Simulation summary

According to r2SCAN+D3(BJ), Ga2GeSe [I-42d] (remark: doubtful) has a harmonic average of the effective mass of holes over crystal directions of 0.141 mₑ.
According to PET-MAD-S 1.6 (machine-learned potential), Hf2Ti3MoN6 [P-3m1] has a G_VRH of 126.4 GPa, an aggregate Young's modulus Y (VRH) of 323.2 GPa, a stiffness matrix element C11 of 383.1 GPa, a stiffness matrix element C12 of 133.5 GPa, a stiffness matrix element C13 of 195.4 GPa and a stiffness matrix element C33 of 384.0 GPa.
At the vdW-DF3-opt1 level, Mg3BN3 [P4/mmm] (ε_[001] = +2%, uniaxial) shows a V/N of 10.8 Å3/atom. Measurements on unstrained Mg3BN3 (P63/mmc) find a volume of 12.46 Å³/atom (diffraction).
According to AM05, Hf2MoAu [P4/mmm] has an enthalpy of formation of -0.38 eV/atom.
At the LDA level, MgHfPt2 [Fm-3m] shows an enthalpy of formation of -1.00 eV/atom.
At the MS0 level, 2H-VTe2 shows a largest on-site spin moment of 1.166 Bohr magnetons.
At the MS-B86bl level, ZrNbMoN3 [P6322] shows a V/N of 11.0 Å3/atom.
According to HSE12+SOC, HfIrCu [Cmcm] (-0.8% biaxial strain in the (010) plane) has a density of states N(E) averaged over approximately EF ± 0.2 eV of 0.407 states/eV per atom, an E(ε) − E(0) of 1.572 meV atom⁻¹ and a mean in-plane stress (negative in compression) of -2.024 GPa.
At the N12 level, SrMg2H6 [P4/mmm] shows a static dielectric constant ε0 of 8.7.
At the PET-OMAD-S (machine-learned potential) level, SrPd2GaP [I4mm] shows a G_VRH of 34.92 GPa, an aggregate Young's modulus Y (VRH) of 92.25 GPa, a stiffness matrix element C11 of 136.5 GPa, a stiffness matrix element C12 of 40.71 GPa, a stiffness matrix element C13 of 74.79 GPa and a stiffness matrix element C33 of 123.2 GPa.
According to SevenNet-0 (machine-learned potential), CaCu2SiSe4 [I-42m] (remark: doubtful: it relaxed to a cell whose proportions differ from the given one's by over 8%) has a stiffness matrix element C11 of 90.63 GPa, a stiffness matrix element C12 of 56.94 GPa, a stiffness matrix element C13 of 44.17 GPa, a stiffness matrix element C33 of 38.76 GPa and a stiffness matrix element C44 of 15.40 GPa.
At the r2SCAN level, ordered GaP0.2As0.2Sb0.6 [Imm2] shows a harmonic average of the effective mass of holes over crystal directions of 0.088 mₑ.